- Be2ZnSe3(010) slab (Cc, #9), film thickness 11.3 Å: HSE06 hybrid DFT computed smallest direct gap 3.826 eV
- 4H-SiC(10-10) slab, H-terminated 5.3 Å slab: DFT (PBEsol) computed smallest direct gap 3.034 eV; vs lab value: bulk SiC (3C, F-43m): smallest direct gap = 6.0 eV (298 K)
- Ti2Ni2AlBi (I-42d), (110) surface, 10.3 Å film: HISS+SOC computed smallest direct gap 0.488 eV
- Sr2AlBiO6 (I4/m, #87): HSE06 hybrid DFT computed smallest direct gap 2.486 eV
- K5AuCl4(110) slab (C2/m, #12), film thickness 12.6 Å: DFT-LDA computed smallest direct gap 3.434 eV
- CaZnTeO5(010) slab (C2/c, #15), film thickness 9.2 Å: r2SCAN meta-GGA computed smallest direct gap 2.299 eV
- MgHgZnS3(010) slab (Imm2, #44), film thickness 4.0 Å: HSE06 hybrid DFT computed smallest direct gap 2.978 eV
- trirutile-type Li2GeF6(001) slab, film thickness 8.8 Å: HSE06 hybrid DFT computed smallest direct gap 8.759 eV
- Al4PAs3 (P3m1), (11-20) surface, 9.9 Å film: HISS computed smallest direct gap 2.779 eV
- CdSnHg2Se4(110) slab (Pmn21, #31), film thickness 11.4 Å: r2SCAN meta-GGA computed smallest direct gap 1.278 eV
- Pb3CdSeTe3(010) slab (Cm, #8), film thickness 8.8 Å: DFT (PBEsol) computed smallest direct gap 0.567 eV
- Cu2HgGeS3Se(010) slab (Cm, #8), film thickness 11.7 Å: HISS computed smallest direct gap 2.081 eV
- BaAgBiS3 (P21/m, #11): r2SCAN meta-GGA computed smallest direct gap 1.433 eV
- InGa2As2Sb(100) slab (I-4m2, #119), film thickness 8.4 Å: HSE12 computed smallest direct gap 1.465 eV
- Cu2CdIn2Se5(010) slab (Cm, #8), film thickness 4.1 Å: WC computed smallest direct gap 0.933 eV
- K2CdGeSe4(001) slab (I-42m, #121), film thickness 13.6 Å: HSE06 hybrid DFT computed smallest direct gap 0.637 eV
- RbMgAgTe2, (100) film, about 9 Å thick: N12-SX computed smallest direct gap 2.190 eV
- ordered GaP0.5As0.5(11-20) slab (R-3m, #166), film thickness 9.8 Å: r2SCAN meta-GGA computed smallest direct gap 1.071 eV; vs lab value: GaP0.5As0.5 (alloy, F-43m): smallest direct gap = 2.04 eV (polycrystal, 1e+17 carriers per cm³, 300 K, electroreflectance)
- InGaSe3(010) slab (Cc, #9), film thickness 6.0 Å: r²SCAN+D3(BJ)-ATM computed smallest direct gap 1.915 eV
- MgPbSnSe3(11-20) slab (P3m1, #156), film thickness 8.3 Å: r2SCAN meta-GGA computed smallest direct gap 1.786 eV
- 4H-CdBr2, 2D form, 4 ML: GW (G0W0@r²SCAN) computed smallest direct gap 5.120 eV; vs lab value: bulk CdBr2 (R-3m): band gap = 4.5 eV
- gamma-PdCl2, 2D form, 2 ML: HSE06 hybrid DFT computed smallest direct gap 2.506 eV, hole mass (harmonic mean over directions) 1.278 m_e
- ordered Sc0.2In0.6Al0.2N(100) slab (Imm2, #44), film thickness 6.9 Å: DFT (PBEsol) computed smallest direct gap 0.809 eV
- BaAlSiF(100) slab (P4/nmm, #129), film thickness 12.6 Å: r²SCAN+D4+SOC (remark: doubtful: the gap is so narrow that the bands may be crossed or inverted) computed smallest direct gap 0.060 eV
- YSc2N3(100) slab (Cmcm, #63), film thickness 17.1 Å: DFT (PBEsol) computed smallest direct gap 0.627 eV
- BeH2(110) slab (I-42d, #122), film thickness 11.1 Å: r²SCAN+rVV10 computed smallest direct gap 4.769 eV
- Li4UO5(110) slab (I4/m, #87), film thickness 14.2 Å: sX-LDA computed smallest direct gap 3.724 eV
- zinc-blende BeO(110) slab, film thickness 5.4 Å: HSE06 hybrid DFT computed smallest direct gap 7.226 eV; vs lab value: bulk BeO (P63mc): band gap = 10.6 eV
- LiBaInCl6(11-20) slab (P312, #149), film thickness 13.1 Å: r2SCAN meta-GGA computed smallest direct gap 3.530 eV
- Ag2CdSiS4 (I-42m, #121): r2SCAN meta-GGA computed smallest direct gap 1.558 eV; vs lab value: Ag2CdSiS4 (Pmn21): band gap = 2.56 eV (powder, diffuse reflectance)
- Ba4SbBr5(110) slab (C2/m, #12), film thickness 14.2 Å: HSE06 hybrid DFT computed smallest direct gap 2.091 eV
- ordered ZrSe1.5Te0.5 (Cm, #8): HSE03 computed smallest direct gap 0.362 eV